First-principles data

At the MACE-MPA-0 (machine-learned potential) level, KVI₃ (P6₃/mmc, No. 194) (remark: not the ground state) shows a volume per atom of 39.5 Å^3/atom. At the r2SCAN level, SbRh3 (Pm-3m) (+1.2% biaxial strain in the (001) plane) shows a volume per atom of 15.3 Å^3/atom. According to r2SCAN+D3(BJ), Cs₅CuSb₂ (R-3m, No. 166) has a volume per atom of 43.5 Å^3/atom. At the optB88-vdW level, Cd2MgSeTe2 (Imm2) shows a volume per atom of 32.8 Å^3/atom. At the AM05 level, AlCu (P6/mmm, No. 191) (+2.4% uniaxial strain along [1-100]) shows a volume per atom of 14.9 Å^3/atom. As measured, unstrained AlCu (C2/m) has a volume of 14.03 Å³/atom (diffraction). According to PET-OMat-S (machine-learned potential), TiMoSi₂C₄ (P3m1, No. 156) (at 12 GPa) has a volume per atom of 11.2 Å^3/atom. At the HSE12s level, ZnTl2SnP4 (I-42m) shows a volume per atom of 24.8 Å^3/atom. According to PET-OMat-S (machine-learned potential), ordered In₀.₇₅Al₀.₂₅P₀.₅As₀.₅ (R3m, No. 160) has a volume per atom of 26.5 Å^3/atom. According to PBEsol, ZrGaGe₂ (I4/mmm, No. 139) has a volume per atom of 17.4 Å^3/atom. At the HSE06 level, LaPtNiGa (R3m, No. 160) shows a volume per atom of 19.7 Å^3/atom. According to r2SCAN, Cd₂ZnTe₃ (P3m1, No. 156) has a volume per atom of 33.0 Å^3/atom. At the r2SCAN+D3(BJ)-ATM level, VW2CN2 (C2) (at 15 GPa) shows a volume per atom of 9.3 Å^3/atom. According to PBEsol, Zn₂As₂O₇ (C2/m, No. 12) has a volume per atom of 11.8 Å^3/atom. When Zn2As2O7 (C2/c) is measured, the volume is 12.13 Å³/atom (240 K, diffraction). According to LDA, RbCa₂Cl₅ (Immm, No. 71) (at 1.5 GPa) has a volume per atom of 24.0 Å^3/atom. At the SCAN+rVV10 level, InGaAlP₃ (P3m1, No. 156) shows a volume per atom of 21.8 Å^3/atom. At the HISS+SOC level, AgInCl₄ (I-4, No. 82) (at 3 GPa) shows a volume per atom of 25.8 Å^3/atom.